Simulation summary

Crystal; Space group; System; Theory; Remark; Result; experiment
CoAl2TeO8; Cmmm; -; sX-LDA; doubtful; calculated largest spacing between adjacent energy levels near the Fermi level 1.001 eV; -
NiPbF6; R-3; Bi substituting for Pb, 1 in 4; PBEsol; doubtful: the moment doesn't fit the electron count, so bands are partly filled on this k-mesh; "calculated largest spacing between adjacent energy levels near the Fermi level 0.270 eV; calculated HOMO-LUMO gap 0.000 eV"; -
MgZrIrIn; F-43m; Cd on the In site (Cd_In), 1 out of 8; PBEsol; -; "calculated largest spacing between adjacent energy levels near the Fermi level 0.678 eV; calculated HOMO-LUMO gap 0.000 eV"; -
AcYTl2Se4; P2/m; -; HSE06; -; "calculated largest spacing between adjacent energy levels near the Fermi level 2.077 eV; calculated HOMO-LUMO gap 2.077 eV"; -
ordered Cd0.8Zn0.2S; I-4; N on the S site (N_S) (next to 4 Cd), 6.67% N substitution; r2SCAN; doubtful: the moment doesn't fit the electron count, so bands are partly filled on this k-mesh; "calculated largest spacing between adjacent energy levels near the Fermi level 1.459 eV; calculated HOMO-LUMO gap 0.000 eV"; -
ordered Rb0.5Na0.5MgP; P4mm; As on the P site (As_P) (site 2 of 2), 12.5% As substitution; Hartree-Fock; -; "calculated largest spacing between adjacent energy levels near the Fermi level 6.620 eV; calculated HOMO-LUMO gap 6.620 eV"; -
ordered Zn0.5Cd0.5Te; R3m; In on the Zn site (In_Zn), 1 out of 7; PBEsol; -; "calculated largest spacing between adjacent energy levels near the Fermi level 0.511 eV; calculated HOMO-LUMO gap 0.000 eV"; -
ordered In0.25Ga0.75Se0.75S0.25; R3m; -; LDA; -; "calculated largest spacing between adjacent energy levels near the Fermi level 0.667 eV; calculated HOMO-LUMO gap 0.667 eV"; -
Zn6SeTe5; Cm; -; r2SCAN+rVV10; -; "calculated largest spacing between adjacent energy levels near the Fermi level 1.432 eV; calculated HOMO-LUMO gap 1.432 eV"; -
Rb3NiF7; P4/mbm; -; PBEsol+U; -; "calculated largest spacing between adjacent energy levels near the Fermi level 0.954 eV; calculated HOMO-LUMO gap 0.954 eV"; -
Cu2CdSnTe4; I-42m; -; HSE06; doubtful; calculated largest spacing between adjacent energy levels near the Fermi level 0.673 eV; -
CdSnPSb; P1; Pb on the Sn site (Pb_Sn), 1 out of 10; GW (G0W0@r2SCAN); -; "calculated largest spacing between adjacent energy levels near the Fermi level 0.258 eV; calculated HOMO-LUMO gap 0.258 eV"; -
BaAl4O7; C2/c; neutral vacant O site (Va_O) (site 3 of 4), 48 atoms per supercell; HSE06; -; "calculated largest spacing between adjacent energy levels near the Fermi level 4.297 eV; calculated HOMO-LUMO gap 4.297 eV"; -
Sr4GeS5; I4; -; HSE06; -; "calculated largest spacing between adjacent energy levels near the Fermi level 3.203 eV; calculated HOMO-LUMO gap 3.203 eV"; -
gamma-Li3PS4; -; -; HSE06; -; "calculated largest spacing between adjacent energy levels near the Fermi level 3.930 eV; calculated HOMO-LUMO gap 3.930 eV"; -
LaPbO2Cl; P2_1/m; Ba on the La site (Ba_La), 1 out of 6; vdW-DF2; -; "calculated largest spacing between adjacent energy levels near the Fermi level 3.039 eV; calculated HOMO-LUMO gap 0.123 eV"; -
K2NiF4-type Ca2SiO4; I4/mmm; Sc on the Ca site (Sc_Ca), 1 out of 18; HSE06; -; "calculated largest spacing between adjacent energy levels near the Fermi level 4.447 eV; calculated HOMO-LUMO gap 1.510 eV; total spin magnetic moment of the cell 1 Bohr magnetons; largest atomic spin magnetic moment 0.580 Bohr magnetons"; -
bowieite (Rh2S3); -; -; HSE06; -; "calculated largest spacing between adjacent energy levels near the Fermi level 1.176 eV; calculated HOMO-LUMO gap 1.176 eV"; band gap = 0.8 eV (orthorhombic, thermal gap)
hexagonal La2O3; -; -; HSE06; -; "calculated largest spacing between adjacent energy levels near the Fermi level 5.285 eV; calculated HOMO-LUMO gap 5.285 eV"; band gap = 5.4 eV (single crystal, optical absorption edge)
In4GaAl3Sb8; Cm; Ge substituting for Al (site 3 of 3), 16.7% Ge; HSE06; -; "calculated largest spacing between adjacent energy levels near the Fermi level 0.428 eV; calculated HOMO-LUMO gap 0.000 eV"; -
KSnF3; P2_1/m; Na on the K site (Na_K), 1 out of 6; r2SCAN; -; "calculated largest spacing between adjacent energy levels near the Fermi level 3.753 eV; calculated HOMO-LUMO gap 3.753 eV"; -
HgZn2SSe2; Pm; neutral antisite Hg on the S sublattice (Hg_S) (next to 3 Hg and 1 Zn), 24 atoms per supercell; PBE0; doubtful; "calculated largest spacing between adjacent energy levels near the Fermi level 0.693 eV; calculated HOMO-LUMO gap 0.693 eV"; -
Na2TaBiO6; R3; Hg on the Na site (Hg_Na) (site 2 of 2), 1 out of 8; r2SCAN; -; "calculated largest spacing between adjacent energy levels near the Fermi level 1.447 eV; calculated HOMO-LUMO gap 0.000 eV"; -
Ga2Al5As7; Cm; neutral Al vacancy (site 2 of 5), 42-atom cell; PBEsol; -; "calculated largest spacing between adjacent energy levels near the Fermi level 1.152 eV; calculated HOMO-LUMO gap 0.000 eV"; -
ordered GaTe0.5Se0.375S0.125; P1; -; HSE06+D3(BJ); -; "calculated largest spacing between adjacent energy levels near the Fermi level 1.163 eV; calculated HOMO-LUMO gap 1.163 eV"; -
CaWO4; I41/a; Cd substituting for Ca, 1 in 8; r2SCAN; -; "calculated largest spacing between adjacent energy levels near the Fermi level 4.218 eV; calculated HOMO-LUMO gap 4.218 eV"; -
LiZn2GaS4; I-42m; Al on the Zn site (Al_Zn), 1 out of 8; r2SCAN+rVV10+SOC; -; "calculated largest spacing between adjacent energy levels near the Fermi level 3.061 eV; calculated HOMO-LUMO gap 0.000 eV"; -
In2Al5P2As5; Cm; neutral P-on-In antisite (next to 4 As), 42-atom cell; HSE06; -; "calculated largest spacing between adjacent energy levels near the Fermi level 0.839 eV; calculated HOMO-LUMO gap 0.802 eV"; -
ordered Hg0.5Zn0.5Se0.5Te0.5; P1; -; HSE06; -; "calculated largest spacing between adjacent energy levels near the Fermi level 0.821 eV; calculated HOMO-LUMO gap 0.821 eV"; -
KTlO2; R-3m; In on the Tl site (In_Tl), 1 out of 13; HSE06; -; "calculated largest spacing between adjacent energy levels near the Fermi level 2.154 eV; calculated HOMO-LUMO gap 2.154 eV"; -
Cs2RbGaF6; Fm-3m; -; LDA; -; "calculated largest spacing between adjacent energy levels near the Fermi level 5.971 eV; calculated HOMO-LUMO gap 5.971 eV"; -
KLa2TaO6; R3; Sr on the K site (Sr_K), 1 out of 4; r2SCAN+D3(BJ); -; "calculated largest spacing between adjacent energy levels near the Fermi level 3.501 eV; calculated HOMO-LUMO gap 0.470 eV"; -